Simulation summary

strontium carbonate (No. 176) | r2SCAN meta-GGA | formation energy -2.35 eV per atom; vs measured: SrCO3 (Pnma): formation enthalpy = -290.9 kcal/mol, or -2.523 eV/atom (298 K)
Cu4OI2 (P-1) | r2SCAN+rVV10 | magnetic moment 0.00 μB per atom
TiAlSi2C3N (P3m1), (11-20) surface | r2SCAN meta-GGA | ionization energy 4.98 eV
Ag3Sn7 (No. 229) | r2SCAN+rVV10 | density 7.77 g/cm³ | cohesive energy 3.20 eV/atom | states at Fermi level 0.528 per eV per atom
Zn5Fe5GaGeS16 (P1) | r2SCAN meta-GGA (remark: the magnetic order is undecided) | largest atomic moment 3.51 μB | magnetisation 0.10 T | lead of parallel spins over the best other order -470 meV per magnetic atom
NiPdO3 (R-3), start: r²SCAN | G₀W₀@r2SCAN | band gap by G0W0 from r2SCAN 2.00 eV | least direct gap within one spin by G0W0 from r2SCAN 2.07 eV | splitting of the conduction edge between the spins by G0W0 from r2SCAN 0.00 eV | splitting of the valence edge between the spins by G0W0 from r2SCAN 0.00 eV
W3Re2B4C3 (No. 156) | r2SCAN meta-GGA | bulk modulus 379 GPa
Ga3O2N (No. 62) | r2SCAN meta-GGA | formation energy -1.35 eV per atom
YFeSi (No. 129) | r2SCAN meta-GGA | largest atomic moment 2.76 μB | magnetisation 0.63 T | size of the spin polarisation at Fermi level 19 % | lead of parallel spins over the best other order 7 meV per magnetic atom
manganese monoboride(101) (No. 63) | r2SCAN meta-GGA | surface energy 2.52 J/m²
Ni3MoO6 (No. 146) | r2SCAN meta-GGA | largest atomic moment 1.57 μB | magnetisation 0.00 T | lead of parallel spins over the best other order -17 meV per magnetic atom
monoclinic sodium nickelate | r2SCAN+U | largest atomic moment 0.99 μB | magnetisation 0.00 T | lead of parallel spins over the best other order -4 meV per magnetic atom; vs measured: ordered moment = 1 μB (monoclinic Jahn-Teller distorted layered structure, powder, for Ni, neutron diffraction)
Ba3Nb2Mo2O12 (R-3m) | GGA-PBEsol | shear modulus 114 GPa | Young's modulus 287 GPa
V9InSn2(110) (No. 63) | GGA-PBEsol | work function 4.47 eV
Ni2Pd6B (No. 47) | r2SCAN meta-GGA | volume 13.3 Å³ per atom
CaMg(PO4)F (No. 15) | r2SCAN meta-GGA | density 3.26 g/cm³ | energy above competing phases -6 meV/atom | cohesive energy 5.66 eV/atom; vs measured: density = 3.29 g/cm³ (isokite, measured specific gravity)
CaMgNb2O6 (No. 137) | r2SCAN meta-GGA | magnetic moment 0.00 μB per atom
GeS3 (No. 12) | r2SCAN+rVV10 | magnetic moment 0.00 μB per atom
NiFe2SiO6 (No. 13) | r2SCAN+U | magnetic moment 0.20 μB per atom
AgCo2O4 (Pmmn) | r2SCAN+U | calculated band gap 1.02 eV
SrSnO2 (P4/nmm) | r2SCAN meta-GGA | formation energy -2.02 eV per atom
SiAs2S5 (No. 14) | r2SCAN meta-GGA | volume 25.9 Å³ per atom
Zr2Ir2SbAs (No. 115) | the RPA on the bulk modulus (on r2SCAN's orbitals) | bulk modulus by the RPA 182 GPa
Cs4LiInSn3 (Cc) | r2SCAN meta-GGA | density 4.18 g/cm³ | energy above competing phases -12 meV/atom | cohesive energy 2.20 eV/atom